Computed values

Fe3 S4 (R-3m), lattice parameters set to Bi3S4 values
functional: HSE06
theoretical bandgap energy: 0.00 eV

Mn4 N1 (Pm-3m), (110)-plane biaxial strain: +3%, cell clamped out of plane
functional: HSE06
theoretical bandgap energy: 0.00 eV

Y3ScO6 (R-3), +1.5% biaxial strain in the (10-10) plane
functional: DD-r²SCANH
theoretical bandgap energy: 7.01 eV

Bi2 Ge2 Te5 (Cm)
functional: HSE06
theoretical bandgap energy: 0.40 eV

As4 La8 P1 Sb3 (I4/mmm)
functional: HSE06
theoretical bandgap energy: 0.00 eV

Ba4 Ge4 Mg1 Sr3 (Pm), +0.75% biaxial strain parallel to (001)
functional: HSE06
theoretical bandgap energy: 0.50 eV

Co2 Ni1 Pd1 Ru4 (Amm2)
functional: HSE06
theoretical bandgap energy: 0.00 eV

Cd2SeTe (P-4m2)
functional: PBEsol+D3(BJ)
theoretical bandgap energy: 0.48 eV

Sn3Sb2Se6 (P-31m), +1.5% shear strain between [11-20] and [0001]
functional: HSE06
theoretical bandgap energy: 0.00 eV

Ge1 Ni4 Ti1 Zn2 (P4/mmm), P4/mmm ordering, 33% unlike pairs
functional: HSE06
theoretical bandgap energy: 0.00 eV

Al5 Co1 Ni1 Ti4 (Pm), -3% biaxial strain parallel to (010)
functional: HISS
theoretical bandgap energy: 0.00 eV

Cd1 Hg1 Se8 Si2 Tl4 (P-42m)
functional: GW (G0W0 from r²SCAN)
theoretical bandgap energy: 1.66 eV

Al1 Bi2 O6 Ru1 (R-3)
functional: HSEsol
theoretical bandgap energy: 0.00 eV

B19 TiAu martensite, +1.5% strain applied along the [010] axis
functional: r2SCAN
theoretical bandgap energy: 0.00 eV

Cr1 O8 Rb1 S2 (P-3)
functional: OFR2
theoretical bandgap energy: 2.54 eV

Mo1 Ti3 (Cmcm)
functional: LAK
theoretical bandgap energy: 0.00 eV

Ag3 Rb1 S2 (C2/m)
functional: WC
theoretical bandgap energy: 0.19 eV

Br1 Cl1 Ga2 O6 (R3m)
functional: HSE06
theoretical bandgap energy: 4.19 eV

C6H5FN2 (P-1)
functional: LDA
theoretical bandgap energy: 3.58 eV

Cu1 Hf1 Zr1 (I4mm)
functional: MS2
theoretical bandgap energy: 0.00 eV

C6 Cr1 V2 (P6/mmm), lattice parameters set to V2CrB6 values
functional: PBEsol
theoretical bandgap energy: 0.00 eV

Al1 Bi1 S1 (Cmc21), -1% biaxial strain parallel to (001)
functional: HSE06
theoretical bandgap energy: 0.00 eV

As1 N3 O2 Si4 (P1), P1 ordering, 42% unlike pairs
functional: HSE06
theoretical bandgap energy: 4.38 eV

wurtzite GaP (P63mc)
functional: B1WC
theoretical bandgap energy: 2.20 eV
measured: GaP (P63mc): band gap = 2.19 eV (nanostructure, film, 10 K, photoluminescence excitation)

C4H12F4O2S2Sn2 (P-1), pressure: 4.5 GPa
functional: PBEsol0
theoretical bandgap energy: 5.57 eV

Mo1 Nb2 S6 Se2 W1 (P1), -1% biaxial strain parallel to (001)
functional: rev-vdW-DF2
theoretical bandgap energy: 0.00 eV

Bi2 Cu3 K1 Rb2 (R-3m)
functional: HSE06
theoretical bandgap energy: 1.70 eV

Nb2Al (I4/mmm)
functional: rSCAN
theoretical bandgap energy: 0.00 eV
measured: Nb2Al (phase not stated): band gap = 0 eV (metallic, no gap)

Hg1 La2 Rh3 (R-3m)
functional: vdW-DF3-opt1
theoretical bandgap energy: 0.00 eV

Be2 Pb3 S5 (C2/m)
functional: HSE06
theoretical bandgap energy: 1.21 eV

Ge6 Hf1 Ni6 (P6/mmm), (0001)-plane biaxial strain: +1.5%, cell clamped out of plane
functional: PBEsol
theoretical bandgap energy: 0.00 eV

ScMnPt4 (F-43m)
functional: PBEsol
theoretical bandgap energy: 0.00 eV